Computed values

Lu2Cu2In [P4/mbm] / PET-OMat-S (machine-learned potential) / volume: 20 Å3/atom
monoclinic Ti4Ta2C5 [C2/m, No. 12], (110) surface, 4.4 Å thick film / v2-sregTM / mean density of states in a window of roughly ±0.2 eV centred on E_F: 0.631 states/eV per atom
tetragonal Ag6Al [I4/mmm, No. 139], (001) surface, 13.5 Å thick film / r²SCAN / mean nearest-neighbour (NN) spacing: 2.811 Å / height difference between the highest and lowest nuclei in the film: 11.62 Å / minimum atomic pair distance r_min: 2.749 Å
rhombohedral AcGaF6 [R-3m, No. 166] / DFT-LDA / theoretical widest DOS gap near the Fermi level E_F: 5.916 eV / theoretical HOMO-LUMO gap: 5.916 eV
NiCr2TiO6 [R3], neutral O vacancy (site 2 of 2), 40-atom cell / r²SCAN (remark: doubtful: the run may have ended in a false, metastable or unconverged electronic or spin state) / net magnetic moment of the simulation cell (spin only): 18 Bohr magnetons / largest atomic spin magnetic moment: 2.915 Bohr magnetons
tetragonal W4Cr5 [I4/mmm, No. 139] / HSE / mean density of states in a window of roughly ±0.2 eV centred on E_F: 0.371 states/eV per atom
monoclinic RhCu2Zn5 [C2/m, No. 12], neutral vacant Zn site (next to 4 Rh and 8 Zn), 32-atom host supercell, chemical potentials taken from the elemental phases / r2SCAN+D3(BJ)+SOC (remark: doubtful: it includes the strain energy of another functional's geometry) / defect formation energy: 1.1 eV
hexagonal TaRh3 [P6_3/mmc, No. 194] / PET-OMat-S (machine-learned potential) / volume: 15 Å3/atom; vs experiment: TaRh3 (Pm-3m): volume 14.38 Å³/atom (diffraction)
orthorhombic CoNiSi [Pnma, No. 62], (110) surface, 4.4 Å thick film / r²SCAN / γ_surf: 2.1 J m-2
cubic Cu7Sn [Fm-3m, No. 225], neutral antisite Cu on the Sn sublattice, supercell size: 32 atoms, chemical potential limit: Sn-rich / r2SCAN+SOC (remark: doubtful: it includes the strain energy of another functional's geometry) / defect formation energy: -0.4 eV
CdAlSbS [R3m], (11-20) surface, 6.4 Å film / PET-OMat-S (machine-learned potential) / γ_surf: 0.4 J m-2
monoclinic BiSbSe2Cl2 [Pm, No. 6] / r2SCAN+D3(BJ) / volume: 29 Å3/atom
Ta5Pd [P4/mmm], (110) surface, 9.3 Å film / HISS+SOC / workfunction: 4.7 eV
In3AlO6 [P-6m2], neutral Al-on-In antisite (5-fold site), 30-atom cell, from the pure elements / GGA-PBEsol / defect formation energy: -4.4 eV
hexagonal LaPdGa [P-6m2, No. 187] / HSE12s / mean density of states in a window of roughly ±0.4 eV centred on E_F: 0.636 states/eV per atom
cristobalite-type germania [P4_12_12, No. 92], (101) surface, 8.2 Å thick film / HSE / theoretical energy gap: 5.3 eV; vs experiment: bulk GeO2 (rutile, P42/mnm): band gap 4.68 eV